Simulation summary

Formula, Space group, Method, Remark, Bulk modulus B [GPa], measured
sanmartinite (zinc tungstate), -, PET-OMAD-S (machine-learned potential), -, 153, bulk modulus = 145 GPa (wolframite)
tetragonal La₃Ga, P4/mmm, HSE06 hybrid DFT, doubtful: it relaxed to a cell whose proportions differ from the given one's by over 8%, 31, -
orthorhombic WPd₄Ag, Pmmm, EAM (force field), -, 161, -
LiAgAl2Se4, I-42m, BLYP, -, 41, -
orthorhombic CN, Pnnm, DFT (PBEsol), -, 356, "bulk modulus = 365 GPa (single crystal, single-crystal XRD on decompression)"
BiTlF6, R-3, DFT (PBEsol), doubtful: it relaxed to a cell whose proportions differ from the given one's by over 8%, 8, -
orthorhombic Ga₂In₄AsSb₅, Pmm2, DFT (PBEsol), -, 47, -
trigonal Cd₆STe₅, P3m1, PET-MAD-S 1.6 (machine-learned potential), -, 39, -
rhombohedral Ca₂ZnWO₆, R3, DFT (PBEsol), -, 129, -
orthorhombic Cd₂HgZnSe₄, Ima2, Stillinger-Weber (force field), -, 57, -
Hf2FeIr2CoGa2, P-4m2, MACE-MPA-0 (machine-learned potential), -, 195, -
tetragonal WRu₈, I4/mmm, DFT (PBEsol), -, 339, -